DFT results

compound; symmetry; system; functional; remark; result; experiment
NaBiTi2O6 (sodium bismuth titanate); R3; -; r2SCAN+D3(BJ); -; "computed max. energy gap near E_F 3.096 eV; computed E_LUMO − E_HOMO 3.096 eV"; Bi0.5Na0.5TiO3 (rhombohedral perovskite, R3c): band gap = 3.3 eV
CuSnO2; P4mm; 2D slab, 3 ML; DFT (LDA); doubtful; density of states within about 0.2 eV of the Fermi energy 0.476 states/eV per atom; -
3C-SiC; F-43m; neutral C vacancy, 54-atom cell, Si-rich; DFT (LDA); -; formation enthalpy 3.81 eV; -
Mg3Cd3S3Te2Se; P31m; neutral selenium-on-tellurium antisite defect, 36-atom simulation cell, with respect to the elemental phases; DFT-PBE; -; formation enthalpy -0.74 eV; -
L12 MnPt3; -; -; r2SCAN+rVV10; -; total magnetic moment per atom 1.15 μB per atom; saturation moment per atom = 1.01 μB (Cu3Au type, 0 K, ordered state)
(010)-oriented ordered Sc0.5Al0.5N surface; C2/m; slab thickness = 7.6 Å; revPBE; -; E_vac − E_CBM 2.75 eV; -
(010)-oriented Ca2PdCd surface; Amm2; slab thickness = 6.2 Å; DFT-PBE; -; density of states within about 0.2 eV of the Fermi energy 0.488 states/eV per atom; -
(10-11)-oriented Au2In3Sn surface; R-3m; slab thickness = 4.0 Å; DFT-r2SCAN; -; density of states within about 0.2 eV of the Fermi energy 0.560 states/eV per atom; -